First-principles data

PET-OMat-S (machine-learned potential) predicts that AgInSn [F-43m] has a cell volume per atom of 25.3 Å^3/atom.

PBEsol predicts that trigonal CdAgNaSeS [P3m1] (+1.5% uniaxial strain along [1-100]) has a cell volume per atom of 22.4 Å^3/atom.

r2SCAN0+SOC gives tetragonal TaLiF6 [P42/mcm] a cell volume per atom of 11.8 Å^3/atom.

PBEsol predicts that rhombohedral Ta3ZrO6 [R-3] has a cell volume per atom of 13.8 Å^3/atom.

PBEsol gives triclinic ZnCu2SiSSe3 [P1] a cell volume per atom of 20.0 Å^3/atom.

PET-OMat-S (machine-learned potential) predicts that trigonal Al4In2As5Sb [P3m1] has a cell volume per atom of 26.6 Å^3/atom.

In the lab, Nb5Si3 (I4/mcm) shows a volume of 16.03 Å³/atom (diffraction). r2SCAN predicts that tetragonal Nb5Si3 [I4/mcm] has a cell volume per atom of 16.1 Å^3/atom.

r2SCAN+D3(BJ) predicts that 1T-ZrTe2 [P-3m1] (-2% uniaxial strain along [11-20]) has a cell volume per atom of 30.3 Å^3/atom.

PET-OMAD-S (machine-learned potential) gives tetragonal NbScP2 [P4/mmm] a cell volume per atom of 16.6 Å^3/atom.

r2SCAN predicts that monoclinic BiIn2O5 [C2/c] has a cell volume per atom of 14.2 Å^3/atom.

HSE06 gives tetragonal Al5Cu3NiRh [P4mm] (-1% biaxial strain in the (100) plane) a cell volume per atom of 12.8 Å^3/atom.

PBEsol gives monoclinic Pt3TeSe3S2 [Cm] a cell volume per atom of 20.4 Å^3/atom.